Calculated properties

When ordered Mg0.75Hg0.25Te (P-43m, cubic) is calculated with rev-vdW-DF2, the cell volume per atom is 34 A^3/atom.
In experiments on unstrained SiO2 (C2/c), the volume is 12.67 Å³/atom (298 K, diffraction). When moganite (silica) (C2/c, monoclinic) (+1.5% biaxial strain in the (100) plane) is calculated with BKS (force field) (remark: doubtful), the cell volume per atom is 12 A^3/atom.
We ran GGA-PBEsol on the Mo-Pt compound MoPt3 (P6_3/mmc, hexagonal) and found that its cell volume per atom is 15 A^3/atom.
When Ag2ZnSiSTe3 (Cm, monoclinic) is calculated with r²SCAN, the cell volume per atom is 27 A^3/atom.